crystal; symmetry; case; functional; remark; mean atomic volume [Å³/atom]; observed
trigonal ordered AlSe0.5S0.5; P-3m1, No. 164; P3m1 order with 0% unlike pairs; PBE+D3(BJ); -; 23.0; -
monoclinic Al1 O3 Sc1; Cm, No. 8; -; PBEsol; -; 10.7; Al1 O3 Sc1 (Pnma): volume 9.30 Å³/atom (293 K, diffraction)
triclinic Al1 Cu1 F12 Pt2; P-1, No. 2; -; optB88-vdW; -; 12.2; -
rhombohedral ordered CoGe0.25Si0.75; R3, No. 146; -0.5% biaxial strain in the (0001) plane; GFN1-xTB (tight binding); -; 11.5; -
In2PAs; P-4m2; +1.5% biaxial strain in the (001) plane; PET-OMat-S (machine-learned potential); -; 28.4; -
cubic O6 Pb1 Sb1 Ta1; F-43m, No. 216; -; LDA+U; -; 13.4; -
orthorhombic As1 Ga1 Pb2 Y2; Amm2, No. 38; -; PET-MAD-S 1.6 (machine-learned potential); -; 25.5; -
monoclinic ordered Mg0.375Cd0.125Zn0.5Te; Pm, No. 6; -; PBE; -; 32.2; -
hexagonal C2 Si1 Ta1; P63mc, No. 186; -; PET-OMat-S (machine-learned potential); -; 12.4; -
hexagonal ordered ScGa0.5Al0.5O3; P-6m2, No. 187; -0.8% uniaxial strain along [0001]; PBEsol; -; 10.6; -
orthorhombic Co1 Cu1 Ru2; Pmmm, No. 47; -1.5% biaxial strain in the (001) plane; MACE-MPA-0 (machine-learned potential); -; 12.5; -
monoclinic ordered NiGe0.5Si0.5; P21/m, No. 11; -2.4% biaxial strain in the (001) plane; PBEsol; -; 12.2; -
orthorhombic ordered Ga0.5Al0.5; Cmmm, No. 65; -; optB86b-vdW; -; 17.6; -
dhcp Al; P63/mmc; +3% biaxial strain in the (0001) plane; CHGNet 0.3.0 (machine-learned potential); -; 16.8; unstrained Al (Fm-3m): volume 16.60 Å³/atom (diffraction)
wurtzite InAs; -; -; PBEsol; -; 28.3; InAs (F-43m): volume 27.79 Å³/atom (diffraction)
VTaNbC3; P3m1; -; MACE-MPA-0 (machine-learned potential); -; 10.6; -
orthorhombic O4 P1 Ti1; Cmcm, No. 63; -; SevenNet-0 (machine-learned potential); doubtful: it relaxed to a cell whose proportions differ from the given one's by over 8%; 11.5; volume 11.09 Å³/atom (diffraction)
orthorhombic Ge1 O8 Zr3; Pmmm, No. 47; -; LAK; -; 12.3; Ge1 O8 Zr3 (I-42m): volume 10.91 Å³/atom (diffraction)
orthorhombic Al9 Nb1 Ta2; Fmmm, No. 69; -0.8% uniaxial strain along [001]; PET-OMat-S (machine-learned potential); -; 15.9; -
SnSiS4; C2; -; SevenNet-l3i5 (machine-learned potential); -; 29.1; -
tetragonal Cs1 I3 Pb1; P4/mbm, No. 127; -; PBEsol; -; 47.2; Cs1 I3 Pb1 (Pnma): volume 44.51 Å³/atom (295 K, diffraction)
HfZrSe4; I41/a; -; PBEsol; -; 23.3; -
orthorhombic Ge1 O6 Si2; C222, No. 21; -; LDA; -; 14.5; -
InAlO3; R3c; -; r²SCAN; -; 10.2; -